When zinc-blende BP in F-43m (-2.4% biaxial strain in the (111) plane) is calculated with DD-RSH-CAM, the calculated smallest direct gap is 3.993 eV. Experiment gives BP (F-43m) a smallest direct gap of 4.25 eV (film, photo- and electroreflectance).
We ran hybrid DFT (HSE06) on GaAlB2N4 in R3m (+2% biaxial strain in the (0001) plane) and found that its calculated smallest direct gap is 5.016 eV.
We ran LC-ωPBE on Cu2Ga2SO3 in Cm, monoclinic and found that its calculated smallest direct gap is 6.763 eV.
When NaZnAs in P4/nmm is calculated with RS-DDH, the calculated smallest direct gap is 0.981 eV.